DFT results

orthorhombic BaBiO$_2$Cl (space group Cmcm)
functional: r²SCAN
volume: 22.1 Å³/atom

cubic CsBaLaWO$_6$ (space group F$\bar{4}$3m)
functional: r²SCAN
volume: 16.3 Å³/atom

tetragonal KTcF$_6$ (space group P4$_2$/mcm)
functional: r2SCAN+rVV10
volume: 15.7 Å³/atom

gamma-gallium
functional: r²SCAN
volume: 18.2 Å³/atom
observed: volume 18.63 Å³/atom (220 K, diffraction)

gamma-manganese dioxide (space group C2/m)
functional: PBE
volume: 9.9 Å³/atom
observed: volume 9.73 Å³/atom (diffraction)

hexagonal CdZr$_2$N$_2$Cl$_4$ (space group P6$_3$mc)
functional: r2SCAN+rVV10
volume: 19.5 Å³/atom

hexagonal Lu$_3$AgSiS$_7$ (space group P6$_3$)
functional: r2SCANh
volume: 19.8 Å³/atom

monoclinic cadmium metaborate (CdB$_2$O$_4$) (space group C2)
functional: r²SCAN
volume: 8.8 Å³/atom

hexagonal Na$_3$Sn$_2$NbN$_4$ (space group P6$_3$/mmc)
functional: r²SCAN
volume: 15.0 Å³/atom

YRhTe (space group F-43m)
functional: r²SCAN
volume: 22.9 Å³/atom

rhombohedral KTl$_2$ScF$_6$ (space group R$\bar{3}$)
functional: r²SCAN
volume: 18.1 Å³/atom

monoclinic KLu(CO$_3$)$_2$ (space group C2/c)
functional: r2SCAN+rVV10
volume: 12.3 Å³/atom

orthorhombic rubidium trisulfide (Rb$_2$S$_3$) (space group Cmc2$_1$)
functional: r2SCAN+rVV10
volume: 29.5 Å³/atom
observed: volume 30.28 Å³/atom (diffraction)

monoclinic CuUBr$_4$ (space group C2/m)
functional: r2SCAN+rVV10
volume: 30.6 Å³/atom

tetragonal WMn$_5$B$_4$ (space group P4$_1$2$_1$2)
functional: r²SCAN
volume: 9.5 Å³/atom

monoclinic LiCrF$_4$ (space group P2$_1$/c)
functional: r2SCAN+U
volume: 10.5 Å³/atom

hexagonal NaAu$_2$ (space group P6$_3$/mmc)
functional: r²SCAN
volume: 20.3 Å³/atom
observed: NaAu2 (Fd-3m): volume 20.16 Å³/atom (diffraction)

Mn5ZrSi8O24 (space group P4/nbm)
functional: r2SCAN+U
volume: 10.8 Å³/atom

monoclinic MnCr$_2$O$_6$ (space group P2$_1$)
functional: r2SCAN+U
volume: 9.3 Å³/atom

La2ZrO5 (space group P21/m)
functional: PBE
volume: 16.6 Å³/atom

inverse spinel NiFe2O4 (space group Imma)
functional: r2SCAN+U
volume: 10.4 Å³/atom

tetragonal ThIr$_2$Si$_2$ (space group I4/mmm)
functional: r²SCAN
volume: 17.1 Å³/atom

tetragonal BaGa$_2$Se$_4$ (space group P4/nbm)
functional: r²SCAN
volume: 29.2 Å³/atom

monoclinic sodium silicide (NaSi) (space group C2/c), no spin
functional: r²SCAN
volume: 23.7 Å³/atom
observed: NaSi (C2/c): volume 24.23 Å³/atom (293 K, diffraction)